Computed values

- wurtzite CdS in P63mc, +6.75% shear strain between [0001] and [1-100]: PBEsol (remark: without LO-TO splitting) top zone-centre optical mode 294 1/cm; vs measured: CdS (F-43m): highest zone-centre phonon 246 cm⁻¹ (film, 4.1 nm, 100 K, in situ resonant Raman)
- manganese telluride (MnTe) in P6_3/mmc, +1.2% biaxial strain in the (0001) plane: PBEsol volume per atom 21.5 A^3/atom; vs measured: unstrained MnTe (Fm-3m): volume 26.73 Å³/atom (diffraction)
- HgFeGe2O6 in C222: PBE+U ΔEf -1.61 eV/atom
- Mg3Zn2S5 in I4/mmm: LDA computed minimum vertical band gap 1.237 eV
- Mo2TiN3 in P2/m: PBE calculated density 7.809 g/cm³, mean distance to the closest neighbouring atom 2.121 Å, unit-cell parameter a 5.312 Å, b-axis length 2.968 Å, unit cell dimension c 7.604 Å, lattice parameter β (conventional cell) 91.37 degrees
- ZrNiSi2 in Pmn2_1, -1.5% uniaxial strain along [001]: PBE N(E) within ~0.2 eV of EF 0.280 states/eV per atom, ΔE vs. the undeformed cell 1.981 meV atom⁻¹, uniaxial stress (+ tensile, − compressive) -3.097 GPa
- ordered PtGe0.25Si0.75 in Pm, -0.5% uniaxial strain along [010]: PBE N(E) within ~0.2 eV of EF 0.247 states/eV per atom, ΔE vs. the undeformed cell 0.151 meV atom⁻¹, uniaxial stress (+ tensile, − compressive) -0.591 GPa
- Pt2NiPdGe2Si2 in Pm, +4.5% shear strain between [100] and [001]: PBEsol mean distance to the closest neighbouring atom 2.397 Å, smallest first-neighbour distance of germanium 2.388 Å, longest Ge bond length in the first coordination shell 2.634 Å
- WVS2Te2 in P3m1, +3% biaxial strain in the (0001) plane: PBE+D3(BJ) net magnetization 0.12 μB/atom
- In3AlB2P6 in Cm: PBE+D3(BJ) orientationally averaged effective hole mass (harmonic average) 0.218 m0
- Li12Mn4SO11 in Amm2: PBE+U (remark: not the ground state) largest atomic spin magnetic moment 3.785 μB
- YC2 in P6/mmm: PBEsol compression modulus 215 GPa